{"compound": "NbOI2", "space_group": "C2", "system": "-3% uniaxial strain along [001], other dimensions held", "method": "r2SCAN+rVV10", "remark": "without LO-TO splitting", "top zone-centre optical mode [1/cm]": 472, "observed": "unstrained NbOI2 (C2): highest zone-centre phonon = 612 cm⁻¹ (Raman)"}
{"compound": "RuNiAl2", "space_group": "Fm-3m", "method": "MACE-MPA-0 (machine-learned potential)", "K_0 [GPa]": 197}
{"compound": "hexagonal barium chloride", "system": "ε_[0001] = -1%, uniaxial", "method": "PBEsol", "lattice parameter along the a axis [Å]": 8.043, "length of lattice vector c [Å]": 4.556, "density [g/cm³]": 4.064, "mean nearest-neighbour distance [Å]": 3.128, "smallest first-neighbour distance of barium [Å]": 3.034, "longest Ba bond length in the first coordination shell [Å]": 3.332, "observed": "unstrained BaCl2 (hexagonal, P-62m): a = 8.113, c = 4.675 Å; unstrained BaCl2 (orthorhombic, Pnma): density = 3.86 g/cm³ (298 K)"}
{"compound": "rock-salt zirconium monoxide", "method": "MACE-MPA-0 (machine-learned potential)", "mean atomic volume [A^3/atom]": 13, "observed": "volume = 12.33 Å³/atom (diffraction)"}
{"compound": "Rb6Mn2O7", "space_group": "P21/c", "method": "r2SCAN", "largest on-site spin moment [μB]": 2.600}
{"compound": "ZrSi5N8", "space_group": "Pm", "method": "PBE", "computed minimum direct band gap [eV]": 2.706}
{"compound": "ZnTe", "space_group": "F-43m", "system": "+0.8% biaxial strain in the (001) plane", "method": "HSE06", "computed minimum direct band gap [eV]": 1.890, "observed": "unstrained ZnTe (cubic, F-43m): band gap = 2.26 eV (300 K)"}
{"compound": "nickel monoaluminide", "space_group": "P4/mmm", "system": "at the lattice parameters of TiAl", "method": "EAM (force field)", "remark": "without LO-TO splitting", "top zone-centre optical mode [1/cm]": 162}
{"compound": "fluorite-type LuH2", "space_group": "Fm-3m", "system": "-3% biaxial strain in the (001) plane", "method": "PET-OMat-S (machine-learned potential)", "lowest q = 0 optical phonon frequency ν_opt (minus sign if imaginary) [1/cm]": 1022}
{"compound": "Ta2NbCo9", "space_group": "P-3m1", "system": "under 2.5 GPa", "method": "SevenNet-0 (machine-learned potential)", "mean atomic volume [A^3/atom]": 12}
{"compound": "ZrMnNi2", "space_group": "Amm2", "method": "PBEsol", "density [g/cm³]": 7.745, "mean nearest-neighbour distance [Å]": 2.477, "lattice parameter along the a axis [Å]": 3.889, "b [Å]": 3.113, "length of lattice vector c [Å]": 9.335, "Mn-site bond length averaged over the 7 nearest neighbours [Å]": 2.569}
{"compound": "Ga4SeS3", "system": "nanosheet, -1.6% in-plane uniaxial strain perpendicular to the shortest lattice vector", "method": "HSE06@PBE", "remark": "doubtful", "valence band maximum below the vacuum level [eV]": 6.7}
{"compound": "Ge2SbScTe5", "space_group": "P3m1", "method": "r2SCAN", "remark": "doubtful: it includes the strain energy of another functional's geometry", "E_form [eV per atom]": -0.4}
{"compound": "Ga3AsSb2", "space_group": "I-4m2", "method": "PBE", "E_form [eV per atom]": -0.2}
{"compound": "Zn3Pt3Si2", "space_group": "Pmmm", "system": "at 8 GPa", "method": "PBEsol", "mean atomic volume [A^3/atom]": 13}
{"compound": "alpha-stannous oxide", "space_group": "P4/nmm", "system": "(001) plane strained biaxially by +2.4%", "method": "PBE+D3", "lowest q = 0 optical phonon frequency ν_opt (minus sign if imaginary) [1/cm]": 101.0}
{"compound": "Hf4CN2", "space_group": "Cmme", "system": "(001) plane strained biaxially by -0.8%", "method": "SevenNet-0 (machine-learned potential)", "mean atomic volume [A^3/atom]": 14}
{"compound": "SrCdF4", "space_group": "P4/mmm", "method": "PBEsol", "static dielectric constant ε_0": 8}
{"compound": "CaSnCl4", "space_group": "P4/nmm", "system": "under 2 GPa", "method": "HSE06@PBE", "computed minimum direct band gap [eV]": 4.169}
{"compound": "w-BN", "space_group": "P63mc", "system": "-0.75% biaxial strain in the (0001) plane", "method": "non-SCC DFTB (tight binding)", "remark": "without LO-TO splitting", "top zone-centre optical mode [1/cm]": 974, "observed": "unstrained BN (hexagonal, P63/mmc): highest zone-centre phonon = 1370 cm⁻¹ (Lorentz oscillator parameters from literature infrared data)"}
{"compound": "Zr2HfNb2N5", "space_group": "R3m", "method": "PET-OMAD-S (machine-learned potential)", "lowest q = 0 optical phonon frequency ν_opt (minus sign if imaginary) [1/cm]": 94.39}
{"compound": "Sr2HfRuO6", "space_group": "C2/m", "system": "(001) plane strained biaxially by +3%", "method": "r2SCAN", "net magnetic moment μ [Bohr magnetons per atom]": 0.2}
{"compound": "CoInF5", "space_group": "Cmcm", "method": "r2SCAN", "net magnetic moment μ [Bohr magnetons per atom]": 0.0}
{"compound": "HfMoCN", "space_group": "P3m1", "system": "(0001) plane strained biaxially by -3.6%", "method": "WC", "average DOS within approximately ±0.2 eV of the Fermi level [states/eV per atom]": 0.785, "Fermi-surface average of v_F [10⁵ m/s]": 2.972}
{"compound": "coesite (silicon dioxide)", "method": "HSE06@PBE", "computed band gap [eV]": 7.7, "observed": "SiO2 (phase not stated): band gap = 9.0 eV (indirect)"}
{"compound": "Nb2Mo2Se5S", "space_group": "Pm", "system": "+0.8% biaxial strain in the (001) plane", "method": "PBE", "average DOS within approximately ±0.2 eV of the Fermi level [states/eV per atom]": 0.436, "elastic strain energy [meV/atom]": 0.682, "average of the two in-plane principal stresses (tension taken as positive) [GPa]": 0.866}
{"compound": "Sc2GaN3", "space_group": "P-3m1", "method": "LDA", "K_0 [GPa]": 229}
{"compound": "barium iron tantalate", "space_group": "P4/mmm", "system": "+3% [001]/[110] shear strain", "method": "PET-OMat-S (machine-learned potential)", "elastic strain energy [meV/atom]": 3.809, "shear stress [GPa]": 2.919}
{"compound": "In5GaSe6", "system": "sheet, +2.4% biaxial strain in its plane", "method": "rVV10", "electron affinity χ [eV]": 5.0}
{"compound": "LaSO", "space_group": "Cmce", "system": "under uniaxial strain of +1.5% in the [100] direction, other dimensions fixed", "method": "r2SCAN", "elastic strain energy [meV/atom]": 1.902, "longitudinal stress in uniaxial tension (+) or compression (−) [GPa]": 2.063}
{"compound": "Cd4SSe2Te", "space_group": "Pm", "method": "r2SCAN", "mean atomic volume [A^3/atom]": 29}
{"compound": "MoSeTe", "space_group": "P63mc", "system": "+1.6% biaxial strain in (0001), no Poisson relaxation", "method": "PBEsol0", "computed minimum direct band gap [eV]": 2.379}